| compound | symmetry | case | theory | remark | formation energy [eV/atom] | lab value |
|---|---|---|---|---|---|---|
| Al3GaN2P2 | #156 | - | r²SCAN+D3(BJ)-ATM | - | -0.66 | - |
| Zn6Se2STe3 | #157 | - | PET-MAD-S 1.6 (machine-learned potential) | - | -0.71 | - |
| BaScAlB2O7 | R3 | - | DFT (r2SCAN) | doubtful: it includes the strain energy of another functional's geometry | -3.09 | - |
| In5AlAs6 | Pmm2 | - | PET-OMat-S (machine-learned potential) | - | -0.27 | - |
| ZrTiSi2 | Pmn21 | - | DFT (PBEsol) | - | -0.92 | - |
| KSn4P3O12 | #161 | - | LAK | - | -2.20 | - |
| CdZnGeO4 | #51 | - | DFT (LDA) | - | -1.70 | - |
| BaAl5O9 | #194 | - | MACE-MPA-0 (machine-learned potential) | - | -3.05 | - |
| In6Al2SbAs7 | #38 | - | MACE-MPA-0 (machine-learned potential) | - | -0.26 | - |
| MoGeSi | #107 | - | DFT (PBEsol) | - | -0.40 | - |
| WMoO6 | Amm2 | - | r²SCAN+rVV10 | doubtful: it includes the strain energy of another functional's geometry | -2.16 | - |
| Ta2O5 | #65 | - | SevenNet-l3i5 (machine-learned potential) | - | -2.84 | Ta2O5 (β, orthorhombic): formation enthalpy -2045.3 kJ/mol |
| beta-InSe | - | - | SevenNet-0+D3(BJ) (machine-learned potential) | - | -0.50 | InSe (phase not stated): formation enthalpy -118 kJ/mol (298.15 K) |
| Pt2SeTe3 | Cm | - | DFT (PBE) | doubtful: it includes the strain energy of another functional's geometry | -0.36 | - |
| Ge3Sn | #164 | - | DFT (r2SCAN) | doubtful: it includes the strain energy of another functional's geometry | 0.06 | - |
| TaNbWSe6 | #8 | - | PBE+D3(BJ) | - | -0.75 | - |
| YScTa2O8 | #3 | - | DFT (PBEsol) | - | -3.31 | - |
| WMoSi4 | #12 | - | DFT (LDA) | - | -0.51 | - |
| 1T-SnSe2 | #164 | - | r²SCAN+D3(BJ) | - | -0.44 | formation enthalpy -120 kJ/mol (298 K, thermochemical tables) |
| InSc2N3 | Immm | - | DFT (PBEsol) | - | -1.30 | - |
| K2Y2S3O | #6 | - | DFT (PBEsol) | - | -2.11 | - |
| Ga4Sb2AsP | #111 | - | LAK | - | -0.35 | - |
| In3Al2N2As3 | Cm | - | DFT (PBEsol) | doubtful: it includes the strain energy of another functional's geometry | -0.24 | - |
| W4As4I3Br | #6 | - | PET-OMAD-S (machine-learned potential) | doubtful: it includes the strain energy of another functional's geometry | 0.14 | - |
| Ga3AlO6 | #146 | - | PW91 | doubtful: it includes the strain energy of another functional's geometry | -2.14 | - |
| Mg2Sb3 | P-3m1 | - | DFT (PBE) | - | -0.12 | - |
| ScSbSe2Te | R3m | - | DFT (LDA) | - | -0.96 | - |
| Sn8Ge4PbSi3 | P3m1 | - | DFT (PBEsol) | - | 0.17 | - |
| Y4ClF3 | - | two-dimensional crystal | DFT (PBEsol) | doubtful: it includes the strain energy of another functional's geometry | -2.23 | - |
| TaNbCN | #160 | - | optB88-vdW | doubtful: it includes the strain energy of another functional's geometry | -0.98 | - |
| Zn2SSe | #160 | - | DFT (LDA) | doubtful: it includes the strain energy of another functional's geometry | -0.80 | - |
| La2YAlO6 | #148 | - | MACE-MPA-0 (machine-learned potential) | - | -3.47 | - |